Computed values

Within G0W0 with spin-orbit coupling, Ge1 Se1 (R-3m, no. 166) is found to have a calculated band gap of 0.5 eV. Experimentally, Ge1 Se1 (orthorhombic, Pnma) has a band gap of 1.14 eV (single crystal). Ag31CuS16 (Amm2) was studied in HSEsol, where its calculated band gap equals 1.9 eV. Bi3 Ca2 F20 K3 Sr2 (I4_1/amd, no. 141) was studied in hybrid DFT (HSE06), where its calculated band gap equals 6.0 eV. Within hybrid DFT (HSE06), ordered In0.5Ga0.5S (C2/c, no. 15) is found to have a calculated band gap of 2.1 eV. Mn2 Te4 Zr1 (P2_1/m, no. 11) was studied in r²SCAN+rVV10, where its calculated band gap equals 0.0 eV. Within HSE06+D3, Si1 Te2 Th2 (R-3m, no. 166) is found to have a calculated band gap of 0.0 eV. Cr1 Nb1 O6 Sn1 (P4_2nm, no. 102) was studied in DFT (r2SCAN), where its calculated band gap equals 1.7 eV. Th2Ni17-type Y2Ni17 was studied in DFT (r2SCAN), where its calculated band gap equals 0.0 eV. In1 Sb1 Se3 (Pnma, no. 62) was studied in HSE06+D3, where its calculated band gap equals 1.5 eV. When In1 Sb1 Se3 (Pnma) is measured, the band gap is 0.92 eV (optical measurement). Within DFT (r2SCAN), CsPrO2 (P63/mmc) (remark: 4f levels left out) is found to have a calculated band gap of 3.4 eV. Cs3 F7 Sr2 (I4/mmm, no. 139) was studied in hybrid DFT (HSE06), where its calculated band gap equals 8.0 eV. Within hybrid DFT (HSE06), Ge1 Nb1 Th1 (P4/nmm, no. 129) is found to have a calculated band gap of 0.0 eV. O28 Rb6 Ta5 V5 (Pm, no. 6) was studied in hybrid DFT (HSE06), where its calculated band gap equals 3.4 eV. B26 Be2 Hf1 Mg3 (P-1, no. 2) was studied in hybrid DFT (HSE06), where its calculated band gap equals 1.2 eV. Within hybrid DFT (HSE06), Nb1 O12 P3 Ti1 (R3c, no. 161) is found to have a calculated band gap of 4.6 eV. Within DFT (PBEsol), C6 Ga3 Hf10 Pb1 Sn1 (P3m1, no. 156) is found to have a calculated band gap of 0.0 eV.